LiTl2InF6 (space group Fm-3m), +2% uniaxial strain along [001]
functional: GGA-PBE
static permittivity: 30.9

LiOH (space group P4/nmm), -1.6% uniaxial strain along [110]
functional: PBE+D3(BJ)
static permittivity: 7.2

zinc-blende AlP (space group F-43m), +3% uniaxial strain along [001]
functional: GGA-PBEsol
static permittivity: 10.6
observed: unstrained AlP (F-43m): static permittivity 9.8 (compilation)

Li4AsH (space group I41/a)
functional: GGA-PBEsol
static permittivity: 25.2

magnesium lanthanum titanium oxide (MgLa2TiO6) (space group R-3, rhombohedral)
functional: GGA-PBE
static permittivity: 78.0
observed: La(Mg0.5Ti0.5)O3 (alloy, P21/c): static permittivity 29 (ceramic, at microwave frequency)

rutile TiO2 (space group P42/mnm)
functional: GGA-PBEsol
static permittivity: 441.3
observed: static permittivity 114 (rutile, pigment)

K2O3Te (space group P-3, trigonal), under biaxial strain of -4.5% in the (0001) plane, other dimensions fixed
functional: GGA-PBEsol
static permittivity: 6.8

diaspore (AlHO2) (space group Pnma, orthorhombic)
functional: PBE+D3(BJ)
static permittivity: 8.7

lutetium yttrium aluminum oxide (LuYAl2O6) (space group Imm2, orthorhombic)
functional: r²SCAN
static permittivity: 26.2

Cs2F6Si (space group Fm-3m, cubic)
functional: r²SCAN
static permittivity: 4.9

cristobalite-type AlO4P (space group I-4, tetragonal)
functional: GGA-PBE
static permittivity: 3.8
observed: AlO4P (phase not stated): static permittivity 3 (microwave dielectric ceramic)

wurtzite GaN (space group P63mc, hexagonal), biaxially strained by +0.75% in the (0001) plane
functional: GGA-PBEsol
static permittivity: 10.6
observed: unstrained GaN (wurtzite, P63mc): static permittivity 9

yttrium scandium indium nitride (YScInN3) (space group P3m1, trigonal)
functional: GGA-PBE
static permittivity: 51.9

calcium lanthanum aluminum oxide (CaLaAlO4) (space group I4mm, tetragonal)
functional: GGA-PBEsol
static permittivity: 23.0

hexagonal CdS
functional: GGA-PBE
remark: doubtful
static permittivity: 10.1
observed: static permittivity 9.5 (298 K)

half-Heusler NiSiTi
functional: GGA-PBEsol
remark: doubtful
static permittivity: 27.6

MgZnO2 (space group P3m1), -1.5% biaxial strain in the (0001) plane
functional: GGA-PBEsol
static permittivity: 7.4

rhombohedral BaTiO3 (space group R3m), -1% biaxial strain in the (0001) plane
functional: GGA-PBE
static permittivity: 33.6
observed: unstrained BaTiO3 (trigonal perovskite, R3m): static permittivity 500 (173 to 203 K, approximate, below 100 MHz)

ScTaO4 (space group I-4m2)
functional: GGA-PBE
static permittivity: 37.9

ordered Sn0.25Ge0.75O2 (space group Cmmm, orthorhombic)
functional: GGA-PBE
remark: doubtful
static permittivity: 16.2

3R-MoSe2, biaxially strained by -1% in the (0001) plane
functional: PBE+D3(BJ)
static permittivity: 14.9
observed: unstrained MoSe2 (2H, P63/mmc): static permittivity 17.8 (in the basal plane, infrared reflectivity)

cadmium magnesium selenide (CdMg5Se6) (space group P3m1, trigonal)
functional: GGA-PBEsol
static permittivity: 7.8

MgSSeZn (space group Pmm2, orthorhombic), uniaxial [001] strain of -1%
functional: GGA-PBE
static permittivity: 8.5

BAlAs2 (space group P-4m2)
functional: GGA-PBE
remark: doubtful
static permittivity: 12.6